Computed values

Q: What does HSE06 give for monoclinic K4LiCuAsP [No. 8]?
A: The density is 2.428 g/cc, the average nearest-neighbor distance is 2.835 Å, the a-axis lattice constant is 7.786 Å, the unit cell dimension b is 9.992 Å, the cell parameter along the c axis is 5.854 Å and the angle between the a and c axes of the conventional cell is 91.94 degrees.

Q: What does r2SCAN give for Sr5Pt4 [C2/m]?
A: The density is 7.667 g/cc, the average nearest-neighbor distance is 2.972 Å, the a-axis lattice constant is 11.24 Å, the unit cell dimension b is 4.188 Å, the cell parameter along the c axis is 11.61 Å and the angle between the a and c axes of the conventional cell is 105.1 degrees.

Q: What does r2SCAN give for cubic perovskite LaTiO3?
A: The density is 6.395 g/cc, the average nearest-neighbor distance is 2.131 Å, the a-axis lattice constant is 3.936 Å and the mean distance d_avg of the 6 nearest atoms from the Ti site is 1.968 Å.
Experiment gives LaTiO3 (Pm-3m) a = 3.92 Å (diffraction).

Task: estimate the PBEsol result for tetragonal Al2RuCu2 [No. 139].
Answer: density 7.398 g/cc, average nearest-neighbor distance 2.535 Å, a-axis lattice constant 3.007 Å, cell parameter along the c axis 14.00 Å and mean distance d_avg of the 14 nearest atoms from the Ru site 2.721 Å

Q: What does r2SCAN give for trigonal ScNbN2 [No. 156]?
A: The density is 6.259 g/cc, the average nearest-neighbor distance is 2.207 Å, the a-axis lattice constant is 3.084 Å and the cell parameter along the c axis is 21.37 Å.

Q: What does PBEsol give for cubic NbNi7 [No. 225]?
A: The density is 9.367 g/cc, the average nearest-neighbor distance is 2.509 Å, the a-axis lattice constant is 7.095 Å and the mean distance d_avg of the 12 nearest atoms from the Nb site is 2.509 Å.

Q: What does PBEsol give for FeCoPd4Mn10 [C2/m] (remark: doubtful)?
A: The density is 9.449 g/cc, the average nearest-neighbor distance is 2.461 Å, the a-axis lattice constant is 5.575 Å, the unit cell dimension b is 15.08 Å, the cell parameter along the c axis is 5.136 Å and the angle between the a and c axes of the conventional cell is 117.5 degrees.

Task: estimate the r2SCAN result for alpha′-Ag3In (-1.2% strain applied along the [110] axis).
Answer: density 9.934 g/cc, average nearest-neighbor distance 2.926 Å, minimum first-shell distance around Ag 2.926 Å, longest Ag bond length in the first coordination shell 2.971 Å and avg. transverse strain εT 0.511 %

Q: What does r2SCAN give for rhombohedral PbRhF6 [No. 166]?
A: The density is 6.616 g/cc, the average nearest-neighbor distance is 2.013 Å, the a-axis lattice constant is 7.248 Å, the cell parameter along the c axis is 7.018 Å and the mean distance d_avg of the 12 nearest atoms from the Pb site is 2.723 Å.

Task: estimate the HSE06 result for zincblende GaN [No. 216] (+1.6% strain applied along the [110] axis).
Answer: density 6.067 g/cc, average nearest-neighbor distance 1.948 Å, minimum first-shell distance around N 1.948 Å, longest N bond length in the first coordination shell 1.957 Å and avg. transverse strain εT -0.395 %
Experiment gives unstrained GaN (zincblende, F-43m) a density of 6.095 g/cm³.

Task: estimate the HSE06 result for monoclinic PbZrTi2O7 [No. 11].
Answer: density 5.905 g/cc, average nearest-neighbor distance 1.948 Å, a-axis lattice constant 6.772 Å, unit cell dimension b 3.849 Å, cell parameter along the c axis 11.08 Å and angle between the a and c axes of the conventional cell 99.66 degrees

Task: estimate the r²SCAN+D3(BJ) result for NbW3S4Se4 [P-6m2].
Answer: density 7.734 g/cc, average nearest-neighbor distance 2.474 Å, a-axis lattice constant 3.267 Å, cell parameter along the c axis 25.28 Å and mean distance d_avg of the 6 nearest atoms from the W site 2.459 Å

Q: What does PBEsol give for hexagonal EuLiP [No. 194]?
A: The density is 5.450 g/cc, the average nearest-neighbor distance is 2.663 Å, the a-axis lattice constant is 4.258 Å, the cell parameter along the c axis is 7.367 Å and the mean distance d_avg of the 12 nearest atoms from the Eu site is 3.072 Å.

Q: What does PBEsol give for tetragonal ordered MgS0.5Te0.5 [No. 122]?
A: The density is 3.157 g/cc, the average nearest-neighbor distance is 2.543 Å, the a-axis lattice constant is 6.057 Å, the cell parameter along the c axis is 11.94 Å and the mean distance d_avg of the 4 nearest atoms from the Mg site is 2.620 Å.

Task: estimate the r2SCAN result for SrLaLiSTe2 [Cmcm].
Answer: density 4.864 g/cc, average nearest-neighbor distance 2.792 Å, a-axis lattice constant 4.479 Å, unit cell dimension b 14.45 Å, cell parameter along the c axis 10.99 Å and mean distance d_avg of the 4 nearest atoms from the Li site 2.663 Å

Q: What does HSE06 give for monoclinic ordered LiAuSe0.5S0.5 [No. 12] ((010) biaxial strain, ε = +1%)?
A: The density is 5.937 g/cc, the average nearest-neighbor distance is 2.402 Å and the minimum first-shell distance around Li is 2.437 Å.

Q: What does r2SCAN give for monoclinic W2Ta3Ni [No. 8]?
A: The density is 16.50 g/cc, the average nearest-neighbor distance is 2.658 Å, the a-axis lattice constant is 9.438 Å, the unit cell dimension b is 2.751 Å, the cell parameter along the c axis is 8.346 Å and the angle between the a and c axes of the conventional cell is 115.8 degrees.

Task: estimate the PBEsol result for rhombohedral CrNi3 [No. 166].
Answer: density 8.900 g/cc, average nearest-neighbor distance 2.451 Å, a-axis lattice constant 4.943 Å, cell parameter along the c axis 18.10 Å and mean distance d_avg of the 12 nearest atoms from the Cr site 2.471 Å

Q: What does r2SCAN give for Sc4ZrS [C2/c]?
A: The density is 3.632 g/cc, the average nearest-neighbor distance is 2.622 Å, the a-axis lattice constant is 15.23 Å, the unit cell dimension b is 5.927 Å, the cell parameter along the c axis is 6.371 Å and the angle between the a and c axes of the conventional cell is 105.5 degrees.

Q: What does PBEsol give for Ru2NiCu5 [C2/m]?
A: The density is 10.04 g/cc, the average nearest-neighbor distance is 2.435 Å, the a-axis lattice constant is 5.401 Å, the unit cell dimension b is 8.534 Å, the cell parameter along the c axis is 4.870 Å and the angle between the a and c axes of the conventional cell is 121.5 degrees.

Q: What does PBEsol give for MnRh2Pd6 [C2/m] (remark: not the ground state)?
A: The density is 11.73 g/cc, the average nearest-neighbor distance is 2.676 Å, the a-axis lattice constant is 11.54 Å, the unit cell dimension b is 3.828 Å, the cell parameter along the c axis is 6.073 Å and the angle between the a and c axes of the conventional cell is 108.4 degrees.

Task: estimate the rVV10 result for triclinic C6H8In2O4 [No. 2].
Answer: density 2.871 g/cc, average nearest-neighbor distance 1.184 Å, a-axis lattice constant 5.219 Å, unit cell dimension b 5.408 Å, cell parameter along the c axis 8.193 Å and mean distance d_avg of the 3 nearest atoms from the In site 2.127 Å

Q: What does r2SCAN give for orthorhombic Sc2AsSbO8 [No. 65]?
A: The density is 5.106 g/cc, the average nearest-neighbor distance is 1.907 Å, the a-axis lattice constant is 6.503 Å, the unit cell dimension b is 6.801 Å, the cell parameter along the c axis is 6.097 Å and the mean distance d_avg of the 6 nearest atoms from the As site is 1.866 Å.

Task: estimate the HSE06 result for rhombohedral MgCd6S7 [No. 160].
Answer: density 4.360 g/cc, average nearest-neighbor distance 2.526 Å, a-axis lattice constant 4.147 Å, cell parameter along the c axis 70.83 Å and mean distance d_avg of the 4 nearest atoms from the Cd site 2.546 Å

Q: What does r2SCAN give for orthorhombic Re5Ag3 [No. 35]?
A: The density is 16.57 g/cc, the average nearest-neighbor distance is 2.656 Å, the a-axis lattice constant is 2.874 Å, the unit cell dimension b is 4.559 Å, the cell parameter along the c axis is 19.19 Å and the mean distance d_avg of the 14 nearest atoms from the Re site is 2.901 Å.

Q: What does HSE06 give for rhombohedral PbMgSSe [No. 160] (R3m chemical order, 25% hetero-pairs)?
A: The density is 6.111 g/cc, the average nearest-neighbor distance is 2.804 Å, the a-axis lattice constant is 4.004 Å and the cell parameter along the c axis is 80.45 Å.

Q: What does PBEsol give for tetragonal ordered Mg0.25Zn0.75Se [No. 115]?
A: The density is 4.777 g/cc, the average nearest-neighbor distance is 2.462 Å, the a-axis lattice constant is 4.032 Å, the cell parameter along the c axis is 11.47 Å and the mean distance d_avg of the 4 nearest atoms from the Mg site is 2.550 Å.

Q: What does rev-vdW-DF2 give for GeBiTe3 [R-3]?
A: The density is 6.568 g/cc, the average nearest-neighbor distance is 2.701 Å, the a-axis lattice constant is 7.407 Å, the cell parameter along the c axis is 21.21 Å and the mean distance d_avg of the 6 nearest atoms from the Bi site is 3.187 Å.

Q: What does PBEsol give for NaAuSe [Cmme]?
A: The density is 6.418 g/cc, the average nearest-neighbor distance is 2.607 Å, the a-axis lattice constant is 7.291 Å, the unit cell dimension b is 8.856 Å and the cell parameter along the c axis is 4.791 Å.

Task: estimate the r2SCAN result for monoclinic HfTi2PdNi3P4 [No. 6].
Answer: density 7.258 g/cc, average nearest-neighbor distance 2.339 Å, a-axis lattice constant 6.153 Å, unit cell dimension b 3.622 Å, cell parameter along the c axis 6.986 Å and angle between the a and c axes of the conventional cell 90.14 degrees

Task: estimate the r2SCAN result for hexagonal NbS [No. 194] (B4-type starting model).
Answer: density 5.518 g/cc, average nearest-neighbor distance 2.403 Å, a-axis lattice constant 4.163 Å, cell parameter along the c axis 5.011 Å and closest interatomic contact involving niobium 2.403 Å

Q: What does r2SCAN give for rhombohedral Ir3RuTe8 [No. 148]?
A: The density is 10.35 g/cc, the average nearest-neighbor distance is 2.664 Å, the a-axis lattice constant is 9.180 Å, the cell parameter along the c axis is 11.21 Å and the mean distance d_avg of the 3 nearest atoms from the Te site is 2.676 Å.